Simulation summary

Crystal  Space group  System  Functional  Remark  Result  expt.
BaSrLu2Se6  Cm, #8  constrained to the BaSrSc2Se6 lattice  HSE  -  calculated band gap Eg 2.7 eV  -
SrZn2P2  P-3m1, #164  -  r2SCAN+D3(BJ)  -  calculated smallest direct gap 1.275 eV  smallest direct gap = 1.89 eV (powder, diffuse reflectance)
Al3PAsSb  Cm  -  r²SCAN  doubtful  harmonic average of the effective mass of holes over crystal directions 0.408 m_0  -
Cs3AuCl2  I4/mmm, #139  -  N12  -  V/N 45 A^3/atom  -
Ge7Si  P-43m, #215  -  GGA-PBEsol  -  V/N 22 A^3/atom  -
nickel thiogallate  I-4, #82  -  PBEsol+DMFT  -  highest long-lived on-site d-electron moment in the paramagnetic (PM) phase 1.869 μB; maximum instantaneous local moment of a d shell 1.921 μB  -
Hf2Zr2CN3  Pmmm  -  r²SCAN  -  density of states N(E) averaged over approximately EF ± 0.2 eV 0.293 states/eV per atom  -
HfMoS3Te  P3m1, #156  (0001)-plane biaxial strain: +0.8%  r²SCAN  -  density of states N(E) averaged over approximately EF ± 0.2 eV 0.313 states/eV per atom  -
Hg2Zn3S5  R3m, #160  -  optB86b-vdW  -  calculated smallest direct gap 0.496 eV  -
Sc2Al3Ge  R-3m  -  GGA-PBEsol  doubtful  intraband plasma energy for polarisation parallel to the basal plane 3.116 eV  -
Cu5ZnAl2  Cmmm, #65  -  GGA-PBEsol  without LO-TO splitting  maximum zone-center phonon frequency (no LO-TO splitting) 312 cm^-1  -
Mo2GaC  P-6m2  -  GGA-PBEsol  -  formation enthalpy -0.1 eV/atom  -
zinc telluride  -  shear strain of +6.75% between the [001] and [110] directions  r²SCAN  without LO-TO splitting  maximum zone-center phonon frequency (no LO-TO splitting) 182 cm^-1  unstrained ZnTe (zinc blende, F-43m): highest zone-centre phonon = 177 cm⁻¹ (single crystal, 300 K, off-resonance Raman)
GaNbO4  C2/m  -1.5% biaxial strain in the (001) plane  GGA-PBEsol  -  V/N 12 A^3/atom  unstrained GaNbO4 (C2): volume = 12.59 Å³/atom (diffraction)
AlGa2NAs2  Imm2, #44  ε = +2.25% along [100], all other strain components zero  r²SCAN  -  minimum optical phonon frequency ω_min at the Γ point (imaginary modes negative) 76.11 cm^-1  -
Mg6TeS5  Pm, #6  -  r²SCAN  -  V/N 24 A^3/atom  -
In4Sb3P  Cm, #8  -  r²SCAN  -  V/N 33 A^3/atom  -
RuNi8  I4/mmm, #139  -  r²SCAN  -  density of states N(E) averaged over approximately EF ± 0.2 eV 0.861 states/eV per atom; near-EF spin polarization -56.50 %; largest local magnetic moment (spin contribution) 1.614 μB  -
Ga7AlAs7P  R3m, #160  -  PET-MAD-S 1.6+D3(BJ) (machine-learned potential)  without LO-TO splitting  maximum zone-center phonon frequency (no LO-TO splitting) 382 cm^-1  -
Sn5GeC4  Imm2, #44  -  GGA-PBEsol  -  formation enthalpy 0.8 eV/atom  -
Ba2ZnCd3Ge4  C222  -  GGA-PBEsol  -  density of states N(E) averaged over approximately EF ± 0.2 eV 0.249 states/eV per atom  -
Ti2Zn2Sn  Cmmm  -  GGA-PBEsol  -  incompressibility 118 GPa  -
TiTa2Ge2Si4  C222, #21  -  GGA-PBEsol  -  bulk resistivity at room temperature 16 μΩ-cm  -
TiVW2  F-43m  -  GGA-PBEsol  -  θD^el 329.6 K  -
InGa3P2Sb2  P-4m2, #115  -  GGA-PBEsol  -  V/N 25 A^3/atom  -
Co3NiRu4  Im-3m  on the lattice of Co3NiMn4  GGA-PBEsol  -  net magnetization 0.5 μ_B/atom  -
Ti2RuZn  P4/mmm, #123  uniaxially strained by +2% along [001]  GGA-PBEsol  -  density of states N(E) averaged over approximately EF ± 0.2 eV 0.453 states/eV per atom; ⟨vF⟩ 3.183 10⁵ m/s; strain energy Es 2.142 meV atom⁻¹; σ_uniaxial (tensile > 0) 2.256 GPa  -
trilithium tantalate  C2/m, #12  -  r²SCAN  -  ⟨ε∞⟩ 3.715; long-wavelength index of refraction (isotropic average) 1.927  -
Cu2NiSn  P4/mmm  -  HSE  doubtful: it includes the strain energy of another functional's geometry  formation enthalpy -0.1 eV/atom  Cu2NiSn (alloy, Fm-3m): formation enthalpy = -56.39 kJ/mol (298 K, tin solution drop calorimetry)
Ca2Ga3Zn  Cm, #8  -  r²SCAN  -  electron-phonon coupling strength λ 0.364; mean free path of electrons at 300 K 8.409 nm  -
Ga2Si4O11  P-1  -  rVV10  without LO-TO splitting  maximum zone-center phonon frequency (no LO-TO splitting) 1050 cm^-1  -
Mg4Au2In  R-3m, #166  -  r²SCAN  -  a 4.663 Å; cell length c 22.55 Å; density ρ 7.109 g/cm^3; mean nearest-neighbour distance 2.758 Å  -